First-principles data

DFT (r2SCAN) gives Ta3Ga2Si4 (Fddd, No. 70) a mean atomic volume of 15.0 A^3/atom. hybrid DFT (HSE06) gives brownmillerite-type Ca2Al2O5 a mean atomic volume of 11.3 A^3/atom. DFT (r2SCAN) gives Ti8TaW11N20 (Pm, No. 6) a mean atomic volume of 9.9 A^3/atom. DFT (r2SCAN) gives Nb3Co2Au3 (P4/mmm, No. 123) a mean atomic volume of 16.0 A^3/atom. DFT (r2SCAN) gives Pt2FeGa (I4/mmm, No. 139) a mean atomic volume of 14.2 A^3/atom. DFT (r2SCAN) gives Zr3InC2Bi (P2/m, No. 10) a mean atomic volume of 18.4 A^3/atom. r2SCAN+rVV10 predicts that LaBr2 (P-3m1, No. 164) has a mean atomic volume of 33.4 A^3/atom. Experimentally, LaBr2 (P63/mmc) has a volume of 33.71 Å³/atom (diffraction). r2SCAN+rVV10 predicts that K2MgTe2 (Ibam) has a mean atomic volume of 36.9 A^3/atom. DFT (r2SCAN) gives RbZrTi4NbSi10Sb2 (Imm2, No. 44) a mean atomic volume of 17.5 A^3/atom. r2SCAN+U gives K2Li3MnO4 (P4_2/nnm, No. 134) a mean atomic volume of 13.0 A^3/atom. DFT (r2SCAN) predicts that Na3PtAg2Sn3 (P-62m, No. 189) has a mean atomic volume of 22.6 A^3/atom. DFT-PBEsol predicts that La4NiBi2 (I-42d) has a mean atomic volume of 30.2 A^3/atom. DFT (r2SCAN) predicts that KCa2Ta3O10 (P-1, No. 2) has a mean atomic volume of 13.9 A^3/atom. DFT (r2SCAN) predicts that Na2PbS2 (P-3, No. 147) has a mean atomic volume of 24.8 A^3/atom. r2SCANh gives CuZn7Ta16O48 (C2/m, No. 12) a mean atomic volume of 11.4 A^3/atom. hybrid DFT (HSE06) gives BN (R3m) a mean atomic volume of 5.8 A^3/atom. When BN (F-43m) is measured, the volume is 5.91 Å³/atom (diffraction).